When Mg5S3Te2 [Immm] is calculated with MS2 (remark: doubtful: it includes the strain energy of another functional's geometry), the E_f is -1.23 eV atom⁻¹.
When CaMg2Hg3O6 [No. 12] is calculated with DFT (PBEsol), the cell volume per atom is 14.4 Å^3/atom.
We ran HSE06 hybrid DFT on Cd8Mg2SeSTe8 [P1] and found that its cell volume per atom is 33.1 Å^3/atom.
When a (311)-oriented surface of elemental silver [No. 225] (12.2 Å thick film) is calculated with HSE06 hybrid DFT, the average DOS within approximately ±0.2 eV of the Fermi level is 0.216 states/eV per atom.
We ran N12 on Ta2CoNi5Al4 [I4/mmm] and found that its average DOS within approximately ±0.4 eV of the Fermi level is 0.676 states/eV per atom and its ΔE_mix vs. P4/mmm TaCo3Al2 and P4/mmm TaNi3Al2 is 7.257 meV atom⁻¹.
We ran PBE0@PBE on a (110)-oriented surface of lithium metasilicate [No. 36] (9.3 Å thick film) and found that its VBM depth below vacuum is 7.39 eV.
When a (010)-oriented surface of Ag2HgSiS3Te [No. 8] (7.9 Å thick film) is calculated with DFT (PBEsol), the VBM depth below vacuum is 5.82 eV.
When Mg2SiO4 [Fddd] is calculated with MACE-MPA-0+D3(BJ) (machine-learned potential), the cell volume per atom is 10.5 Å^3/atom. In experiments on Mg2SiO4 (Pnma), the volume is 10.36 Å³/atom (295 K, diffraction).